formula, space group, theory, remark, calculated energy band gap [eV], experiment
C2H14F2Fe2N2O10S2, P-1, hybrid DFT (HSE06), -, 4.39, -
PdIn4Ga, I41/amd, DFT (r2SCAN), -, 0.00, -
GaNb4Te8, R3m, hybrid DFT (HSE06), -, 0.70, -
Os2Mg4LiH13, P63/mmc, GW (G₀W₀@r2SCAN), -, 5.10, -
InCs4SbCl12, P4/mmm, hybrid DFT (HSE06), -, 2.13, -
PtCaSi, P21/c, hybrid DFT (HSE06), -, 0.00, -
Bi2Ge2Te5, R3m, hybrid DFT (HSE06), -, 0.47, -
ScLaCa2S4, P2/m, hybrid DFT (HSE06), -, 0.00, -
HfLiNaBr6, P-31c, hybrid DFT (HSE06), -, 4.39, -
Au3CsSe2, P-3m1, hybrid DFT (HSE06), -, 2.45, -
SrLiSb, Pnma, GW (G₀W₀@r2SCAN), -, 1.62, -
Hg3Zr5, P4/mmm, DFT (r2SCAN), -, 0.00, -
Na3LiZn2H8, P-3m1, hybrid DFT (HSE06), -, 5.06, -
indium trihydroxide, R-3, hybrid DFT (HSE06), -, 4.63, "In(OH)3 (cubic, Im-3): band gap = 4.99 eV (powder, UV-vis diffuse reflectance)"
AmMnSr2O6, Fm-3m, r2SCAN+U, -, 0.53, -
chalcopyrite ZnSnAs2, I-42d, hybrid DFT (HSE06), -, 0.76, band gap = 0.67 eV
CeTl2P2S7, P21/c, hybrid DFT (HSE06), -, 3.13, -
BaAu6Ge2, P4/mmm, DFT (r2SCAN), -, 0.00, -
Np2NiBaS4, Cmcm, hybrid DFT (HSE06), -, 0.00, -
Dy2SiAt2, R-3m, r2SCAN+rVV10, 4f levels left out, 0.16, -
Ra2PbCeO6, R-3, hybrid DFT (HSE06), -, 3.67, -
ZrRu2Si, Fm-3m, hybrid DFT (HSE06), -, 0.93, -
NaGaAs, C2/m, hybrid DFT (HSE06), -, 0.67, -
GaPt2Ti2Sb, I-42d, hybrid DFT (HSE06), -, 1.42, -